Calculated properties

tetragonal TiSrO3 [No. 140] (start: r²SCAN) was studied in GW (G₀W₀@r²SCAN), where its calculated electronic band gap equals 3.6 eV. Measurements on it find a band gap of 3.26 eV (perovskite, single crystal, 3 K, optical absorption).
CdCu2O4 [No. 88] was studied in r²SCAN+U+rVV10, where its magnetic moment per atom equals 0.0 μB per atom.
the ThSiS4(100) surface [No. 122] was studied in r2SCAN meta-GGA, where its surface energy equals 0.3 J/m2.
Within HSE06 hybrid DFT, HfSn2 [P6222] is found to have a density ρ of 10.36 g cm⁻³ and an energy relative to competing phases of -20 meV per atom.